Calculated properties

Ag4Zn3Al2 in P-1 | DFT-r2SCAN | occupation n_4d per Ag atom: 9.8 | occupied Ag 4d band centre relative to E_F: -5.63 eV | occupation n_3d per Zn atom: 10 | occupied Zn 3d band centre relative to E_F: -7.97 eV | occupation n_3p per Al atom: 3.0 | occupied Al 3p band centre relative to E_F: -3.94 eV
Na2CoP2O7 in No. 136 | r²SCAN+U | magnetic moment: 0.00 μB/atom
CsCaBiCl6 in No. 149 | r²SCAN+rVV10 | minimum bismuth–chlorine bond distance d_min: 2.72 Å | minimum calcium–chlorine bond distance d_min: 2.73 Å | minimum cesium–chlorine bond distance d_min: 3.43 Å
K2SiAs2 in No. 72 | r²SCAN+rVV10 | ⟨V_Bader⟩(K): 23.2 Å^3 | ⟨V_Bader⟩(Si): 13.4 Å^3 | ⟨V_Bader⟩(As): 42.5 Å^3
Ba2H2BrCl in No. 99 | DFT-r2SCAN | absolute value of eQV_zz/h at the bromine nucleus: 10.2 MHz | maximum bromine nuclear quadrupole resonance (NQR) frequency: 5.08 MHz | EFG V_zz (Cl): -0.77 ×10²¹ V/m² | chlorine electric field gradient (EFG) asymmetry parameter: 0.00 | absolute value of eQV_zz/h at the chlorine nucleus: 1.52 MHz | maximum chlorine nuclear quadrupole resonance (NQR) frequency: 0.760 MHz
Ba8Rh3Pt in No. 166 | r²SCAN+rVV10 | total DOS at the Fermi energy calculated with SOC: 0.70 per eV per atom
V2WAl in No. 123 | DFT-r2SCAN | colour parameter L*: 82 | a* coordinate in CIELAB color space: -1 | b* coordinate in CIELAB colour space: 5 | CIE 1976 a,b chroma: 5
TaFe2Pt in I-4m2 | DFT-r2SCAN | ⟨V_Bader⟩(Ta): 13.2 Å^3 | ⟨V_Bader⟩(Fe): 11.7 Å^3 | ⟨V_Bader⟩(Pt): 19.6 Å^3
Bi4Te3Se3 in No. 160 | r²SCAN+rVV10 | effective mass of electrons in the (001) plane: 0.16 m_e | electron effective mass along the c axis: 0.57 m_e
Ca2Zn4Al3 in No. 64 | DFT-r2SCAN | ΔE_f: -0.24 eV/atom
MoPd2Au2 in P-3m1 | DFT-r2SCAN | shear modulus: 27.6 GPa | E: 78.7 GPa | Poisson's ratio σ: 0.43 | ρ: 14.5 g/cm3 | bulk modulus: 172 GPa | universal anisotropy factor A_U: 2.3
SrNb2O6 in No. 12 | DFT-HSE06 | computed E_gap: 5.21 eV [experiment: SrNb2O6 (P21/c): band gap = 4.18 eV (powder, UV-vis diffuse reflectance absorption edge)]
Sr2Pt3O9 in I23 | DFT-r2SCAN | density of electronic states at ε_F: 0.38 per eV per atom
Rb3CmV2O8 in No. 164 | r²SCAN shifted to the HSE06 gap | direct optical absorption onset E_onset at 1 μm⁻¹: 4.82 eV | computed absorption edge offset above E_g: 0.22 eV | direct optical absorption onset E_onset at 10 μm⁻¹: 4.99 eV | α at 589 nm (direct transitions only): 0.00 per μm | maximum theoretical PV efficiency for a 0.5-micrometer-thick absorber (direct absorption only): 0.0 %
Ba2RhRuO6 in No. 12 | DFT-r2SCAN | EFG V_zz (Ru): 0.40 ×10²¹ V/m² | ruthenium electric field gradient (EFG) asymmetry parameter: 0.76 | absolute value of eQV_zz/h at the ruthenium nucleus: 4.46 MHz | maximum ruthenium nuclear quadrupole resonance (NQR) frequency: 1.23 MHz
LaNCl3 in No. 2 | r²SCAN+rVV10 | ΔE_f: -2.20 eV/atom
Y2Ru2Al in No. 15 | DFT-r2SCAN | ⟨V_Bader⟩(Y): 16.0 Å^3 | ⟨V_Bader⟩(Ru): 28.6 Å^3 | ⟨V_Bader⟩(Al): 12.0 Å^3
SmRh2B2C in No. 139 | DFT-r2SCAN | Re(ε) at 633 nm: 3.9 | imaginary dielectric function ε_2(633 nm): 17
Cs2LiPS4 in Fddd | r²SCAN+rVV10 | effective mass of electrons: 0.97 m_e
La2MnNiGe4 in No. 38 | DFT-r2SCAN | shear modulus: 39.7 GPa | E: 103 GPa | Poisson's ratio σ: 0.30 | ρ: 6.96 g/cm3 | bulk modulus: 84.5 GPa | universal anisotropy factor A_U: 0.41
Cs3PbIn3Br8 in R-3m | r²SCAN+rVV10 | ΔE_f: -1.26 eV/atom
NiSn2F6 in No. 15 | r²SCAN+U | hole effective mass m_h* at 13° to the [10−1] axis: 2.2 m_e | hole mass along the b-axis: 8.2 m_e | hole effective mass m_h* at 19° to the [101] axis: 9.6 m_e
GdAg2In in No. 225 | DFT-r2SCAN | reflectance at a wavelength of 450 nm: 43 % | reflectance at a wavelength of 550 nm: 46 % | reflectance at a wavelength of 633 nm: 52 % | reflectance at a wavelength of 650 nm: 57 %
BaYPuO6 in No. 163 | DFT-r2SCAN | effective mass of electrons in the (001) plane: 18 m_e | electron effective mass along the c axis: 28 m_e
Ra2Am(BO3)2 in C2/m | DFT-r2SCAN | occupation n_6d per Am atom: 0.9 | occupied Am 6d band centre relative to E_F: -6.63 eV | occupation n_5f per Am atom: 6.9 | occupied Am 5f band centre relative to E_F: -0.32 eV | occupation n_2p per B atom: 1.0 | occupied B 2p band centre relative to E_F: -7.79 eV
SrZn2Al4 in No. 65 | DFT-r2SCAN (remark: metallic, and in good metals electrons carry most of the heat) | B/G ratio: 2.13 | speed of longitudinal sound waves: 5.17 km s⁻¹ | shear sound velocity: 2.78 km s⁻¹ | mean sound speed: 3.10 km s⁻¹ | Debye temp.: 345 K | minimum lattice thermal conductivity κ_min: 0.83 W/m·K
silver subfluoride (Ag2F) in P-3m1 | DFT-r2SCAN | occupation n_4d per Ag atom: 9.9 | occupied Ag 4d band centre relative to E_F: -3.91 eV | occupation n_2p per F atom: 5.7 | occupied F 2p band centre relative to E_F: -5.01 eV
RbUCl5 in C2/c | r²SCAN+U | volume: 36.0 A^3/atom
Ga2O(PO4) in No. 2 | DFT-r2SCAN | effective mass of electrons: 1.10 m_e
Cu5Au4 in No. 139 | DFT-r2SCAN | resistivity–mean free path product along the worst axis: 10.6 ×10⁻¹⁶ Ω m²
CaPdAl5 in No. 123 | DFT-r2SCAN | reflectance at a wavelength of 450 nm: 57 % | reflectance at a wavelength of 550 nm: 63 % | reflectance at a wavelength of 633 nm: 63 % | reflectance at a wavelength of 650 nm: 61 %
RbSrHgBr5 in No. 15 | r²SCAN+rVV10 | absolute value of eQV_zz/h at the strontium nucleus: 40.7 MHz | maximum strontium nuclear quadrupole resonance (NQR) frequency: 6.79 MHz